Simulation summary

crystal & space group & case & theory & remark & K$_{0}$ [GPa] & experiment \\
\hline
LiZn & Pm-3m & - & DFT-LDA & - & 46 & - \\
ordered Mg$_{0.25}$Cd$_{0.75}$Te & P3m1, #156 & - & revPBE & - & 29 & - \\
Ta3W3C4 & P3m1 & - & MACE-MPA-0 (machine-learned potential) & - & 322 & - \\
LaLiTi2O6 & P4/mmm & - & DFT (PBE) & - & 180 & - \\
face-centered cubic iridium & - & - & r2SCAN meta-GGA & - & 378 & bulk modulus = 362 GPa \\
Nb$_{4}$AlN$_{5}$ & C2/m, #12 & - & PET-OMat-S (machine-learned potential) & - & 256 & - \\
ScCu$_{2}$AlO$_{4}$ & C2/m, #12 & - & MACE-MPA-0 (machine-learned potential) & - & 149 & - \\
Co$_{3}$Au$_{3}$PdZn & P4mm, #99 & - & MACE-MPA-0 (machine-learned potential) & - & 153 & - \\
zirconium silicate & Cmmm, #65 & - & MACE-MPA-0 (machine-learned potential) & - & 227 & ZrSiO4 (zircon, I41/amd): bulk modulus = 225 GPa \\
tantalum phosphide & P$\bar{6}$m2, #187 & - & PET-OMAD-S (machine-learned potential) & - & 198 & TaP (I41md): bulk modulus = 225 GPa (synchrotron XRD in a diamond anvil cell) \\
ordered InP$_{0.5}$Sb$_{0.5}$ & R$\bar{3}$m, #166 & - & DFT-LDA & - & 70 & - \\
ordered Si$_{0.5}$Ge$_{0.5}$ & F$\bar{4}$3m, #216 & keeping the SiSn lattice & MACE-MPA-0 (machine-learned potential) & - & 25 & - \\
argutite (germanium dioxide) & - & - & PBE+D3(BJ) & - & 216 & bulk modulus = 258 GPa (argutite, isothermal) \\
cubic perovskite BaNbO3 & Pm-3m & - & vdW-DF-cx & - & 183 & - \\
Ba$_{2}$TiPbO$_{6}$ & Fm$\bar{3}$m, #225 & - & SevenNet-l3i5 (machine-learned potential) & - & 137 & - \\
Li$_{2}$Cr$_{3}$SO$_{8}$ & R$\bar{3}$m, #166 & - & PET-OMat-S (machine-learned potential) & - & 120 & - \\
zirconia & P4$_{2}$/nmc, #137 & - & SevenNet-l3i5 (machine-learned potential) & - & 159 & ZrO2 (ZrO2 type, 7-coordinated, P21/c): bulk modulus = 210 GPa \\
PdFe2 & Immm & - & PET-OMat-S (machine-learned potential) & doubtful: it relaxed to a cell whose proportions differ from the given one's by over 8% & 173 & - \\
Mg$_{3}$Sc & Pm$\bar{3}$m, #221 & - & CHGNet 0.3.0 (machine-learned potential) & - & 47 & - \\
KBa$_{4}$Bi$_{3}$O & I4/mcm, #140 & - & DFT (PBE) & - & 23 & - \\
L21 TaRu$_{2}$Al & - & - & r²SCAN+rVV10 & - & 266 & - \\
cubic barium zirconate & - & at 5 GPa & DFT (PBEsol) & - & 185 & - \\
Zn$_{7}$S$_{4}$Se$_{3}$ & R3m, #160 & - & PET-OMAD-S+D3(BJ) (machine-learned potential) & - & 75 & - \\
magnesium & Fm$\bar{3}$m, #225 & - & DFT (PBE) & - & 36 & Mg (P63/mmc): bulk modulus = 36 GPa (polycrystal, 293 K) \\